DFT (PBEsol) gives SrBe2Ge2 (space group I4/mmm) a cell volume per atom of 16.7 Å3/atom.
r²SCAN+rVV10 gives NbSb (space group Cmcm) a cell volume per atom of 21.8 Å3/atom.
DFT (r2SCAN) gives AgTaS₂ (space group P6̄m2) a cell volume per atom of 18.9 Å3/atom.
hybrid DFT (HSE06) predicts that CuZnSb (space group F4̄3m) has a cell volume per atom of 19.6 Å3/atom.
r²SCAN+rVV10 gives RuAl2 (space group Fddd) a cell volume per atom of 13.7 Å3/atom.
DFT (r2SCAN) predicts that NaBO₂ (sodium metaborate) (space group Cmc2₁) has a cell volume per atom of 11.2 Å3/atom. Measurements on NaBO2 (R-3c) find a volume of 11.08 Å³/atom (diffraction).
hybrid DFT (HSE06) predicts that PbLuCuS₃ (space group Cmcm) has a cell volume per atom of 21.1 Å3/atom.
DFT (r2SCAN) gives BaHfV₂O₈ (space group I4̄) a cell volume per atom of 12.5 Å3/atom.
r²SCAN+rVV10 predicts that beta-Ga2Se3 (space group Cc) has a cell volume per atom of 24.6 Å3/atom. Measurements on it find a volume of 24.56 Å³/atom (diffraction).
hybrid DFT (HSE06) gives xenotime yttrium phosphate (space group I4₁/amd) a cell volume per atom of 12.0 Å3/atom. Measurements on it find a volume of 11.94 Å³/atom (diffraction).
DFT (r2SCAN) gives Sr₂ScTaO₆ (space group P2₁/c) a cell volume per atom of 13.1 Å3/atom.
DFT (r2SCAN) gives KLiMoO₄ (lithium potassium molybdate) (space group Cc) a cell volume per atom of 16.5 Å3/atom.
DFT (r2SCAN) gives ScHf₃CN₃ (space group Pm3̄m) a cell volume per atom of 11.7 Å3/atom.
DFT (r2SCAN) predicts that GdF3 (space group Fm-3m) has a cell volume per atom of 11.0 Å3/atom.
r²SCAN+rVV10 predicts that AlTeI (space group P63mc) has a cell volume per atom of 35.1 Å3/atom.
hybrid DFT (HSE06) gives RbAlMo₂O₈ (rubidium aluminum molybdate) (space group P3̄m1) a cell volume per atom of 17.2 Å3/atom.
DFT (r2SCAN) gives BaTi₂P₂O (space group P4/mmm) a cell volume per atom of 19.0 Å3/atom.
DFT (r2SCAN) predicts that LiRuSn₄ (space group I4/mcm) has a cell volume per atom of 20.7 Å3/atom. Experimentally, it has a volume of 20.43 Å³/atom (diffraction).
DFT (r2SCAN) gives ReRhPt (space group Imm2) a cell volume per atom of 14.3 Å3/atom.
DFT (r2SCAN) gives NaYP₂O₇ (sodium yttrium pyrophosphate) (space group P2₁) a cell volume per atom of 13.9 Å3/atom.
DFT (r2SCAN) gives LiBe₃AlS₅ (space group Pna2₁) a cell volume per atom of 16.4 Å3/atom.
DFT (r2SCAN) gives YZnAl (space group P3̄m1) a cell volume per atom of 20.8 Å3/atom.
DFT (r2SCAN) gives BaMg₂Ge₂O₇ (space group Cmcm) a cell volume per atom of 15.2 Å3/atom.
DFT (r2SCAN) predicts that Zr₆ReBi₂ (space group P6̄2m) has a cell volume per atom of 22.8 Å3/atom.